Simulation summary

Experimentally, unstrained GaN (P63mc) has a volume of 11.52 Å³/atom (diffraction).
Q: What does GFN1-xTB (tight binding) give for zinc-blende gallium(III) nitride (F-43m, #216) ((001)-plane biaxial strain: +1.2%)?
A: The volume is 13 Å³ per atom.

Task: estimate the GFN1-xTB (tight binding) result for S3SeW2 (P3m1, #156) (at 1.5 GPa).
Answer: computed smallest direct gap 1.782 eV

Task: estimate the DFT (PBE) result for InLaPt (P-62m, #189).
Answer: volume 24 Å³ per atom

Task: estimate the DFT (PBEsol) result for Mn3Sn (P63/mmc, #194) ((0001)-plane biaxial strain: +0.5%).
Answer: lattice constant a 5.394 Å, lattice constant c 4.237 Å, density 8.820 g/cm³, mean distance to the nearest neighbour 2.501 Å, shortest distance from Mn to its first shell of neighbours 2.435 Å and longest distance from Mn to its first shell of neighbours 2.960 Å

Experimentally, C2CaK2O6 (R-3m) has a = 5.38, c = 18.12 Å (X-ray diffraction) and a density of 2.61 g/cm³ (bütschliite, X-ray density).
Q: What does DFT (PBEsol) give for C2CaK2O6 (R-3m, #166)?
A: The lattice constant a is 5.376 Å, the lattice constant c is 18.00 Å, the density is 2.635 g/cm³, the mean distance to the nearest neighbour is 1.665 Å, the shortest distance from K to its first shell of neighbours is 2.817 Å and the longest distance from K to its first shell of neighbours is 2.951 Å.

Task: estimate the MACE-MPA-0 (machine-learned potential) result for Ag5CoSn2 (Pmm2).
Answer: formation energy 0.1 eV per atom

Q: What does PET-OMat-S (machine-learned potential) give for ilmenite-type MnNiO3 (R-3) (+1.6% biaxial strain in the (0001) plane)?
A: The energy relative to the unstrained cell is 4.936 meV/atom and the mean in-plane stress, positive in tension is 4.936 GPa.

Q: What does DFT (PBEsol) give for CdGaIn3O8Zn (R3m, #160)?
A: The mean electron effective mass is 0.18 electron masses.